First-principles data

formula	symmetry	case	experimental value	functional	remark	result
Pb2FeNbO6	P4/mmm	+1.6% biaxial strain in the (001) plane	-	GGA-PBEsol	-	net moment 0.3 μB per atom
ZrSn2GeSi2N8	Pm	-1.5% uniaxial strain along [001]	-	LDA	-	volume 13 Å³ per atom
CuCo2I6	-	sheet	-	GGA-PBE	doubtful	density of states at the Fermi level 0.747 states/eV per atom; spin polarisation near the Fermi level 71.81 %; largest spin moment on one atom 0.681 μB
CuAu-ordered InGaSb2	P-4m2	-1% uniaxial strain along [110]	-	PET-OMat-S (machine-learned potential)	-	lowest optical phonon at the zone centre (negative if imaginary) 40.59 cm⁻¹
Nb2VRe	P2/m	+1% uniaxial strain along [010]	-	GGA-PBEsol	-	volume 16 Å³ per atom
Re3B	Cmcm	-2.25% biaxial strain in the (001) plane	Re3B (Cmcm): a = 2.89, b = 9.313, c = 7.258 Å (diffraction, on the paper's own axes); unstrained Re3B (Cmcm): density 19.4 g/cm³	r²SCAN	-	lattice constant a 2.835 Å; lattice constant b 9.141 Å; lattice constant c 7.469 Å; density 19.54 g/cm³; mean distance to the nearest neighbour 2.198 Å; shortest distance from Re to its first shell of neighbours 2.188 Å
Sn3Pb3Si2	Pmm2	-	-	GGA-PBEsol	-	density of states within about 0.2 eV of the Fermi level 0.189 states/eV per atom
AlBP2	-	sheet	-	GGA-PBEsol	-	lowest optical phonon at the zone centre (negative if imaginary) -66.52 cm⁻¹
Sn2S3Se	P3m1	-	-	PBE+D3(BJ)	-	energy of formation -0.5 eV per atom
As4S4TeSe	Imm2	-1.5% uniaxial strain along [100]	-	HSE06@PBE	-	theoretical smallest direct gap 2.238 eV
Ni4GeSi3	Pm	+2% uniaxial strain along [010]	-	GGA-PBEsol	-	longest distance from Ge to its first shell of neighbours 2.747 Å; mean transverse strain -0.810 %
PbCdS2	I4/mcm	-	-	r²SCAN	-	density 6.995 g/cm³; mean distance to the nearest neighbour 2.732 Å; lattice constant a 7.280 Å; lattice constant c 6.875 Å; mean distance from the S site to its 2 nearest neighbours 2.589 Å